Computed values

PBEsol predicts that Mg3Zn2S3Se2 (R3m) has a volume of 23 Å³ per atom.

r2SCAN gives orthorhombic LaScO3 (Pnma) (+4.5% uniaxial strain along [100]) a volume of 14 Å³ per atom. In experiments on unstrained LaScO3 (Pnma), the volume is 13.31 Å³/atom (diffraction).

PBE+D3(BJ) gives zinc-blende InSb (F-43m) a volume of 35 Å³ per atom. Experiment gives InSb (F-43m) a volume of 34.12 Å³/atom (diffraction).

GFN1-xTB (tight binding) gives SiGe (Ama2, #40) (-2% uniaxial strain along [010]) a volume of 23 Å³ per atom.

r2SCAN predicts that rock-salt SnTe has a volume of 32 Å³ per atom. When SnTe (Fm-3m) is measured, the volume is 31.55 Å³/atom (diffraction).

PBEsol gives TaSbO5 (P1) (P1 order with 33% unlike pairs) a volume of 14 Å³ per atom.

PBEsol gives RuNi<sub>3</sub>SiGe<sub>3</sub> (Pm, #6) a volume of 13 Å³ per atom.

PET-MAD-S 1.6 (machine-learned potential) gives InBSeF<sub>4</sub> (F-43m, #216) a volume of 13 Å³ per atom.

PBEsol predicts that Sn<sub>5</sub>Ge (Cm, #8) (+2.4% biaxial strain in the (010) plane) has a volume of 34 Å³ per atom.

PBEsol predicts that Na<sub>2</sub>GeO<sub>2</sub> (P2<sub>1</sub>2<sub>1</sub>2<sub>1</sub>, #19) has a volume of 15 Å³ per atom.

PBE+D3(BJ) gives MgSnP<sub>2</sub> (R3m, #160) a volume of 25 Å³ per atom.

PBEsol predicts that Cr<sub>3</sub>Fe<sub>3</sub>Ni<sub>2</sub>C<sub>2</sub> (P-4m2, #115) (-1.6% uniaxial strain along [110]) (remark: doubtful) has a volume of 10 Å³ per atom.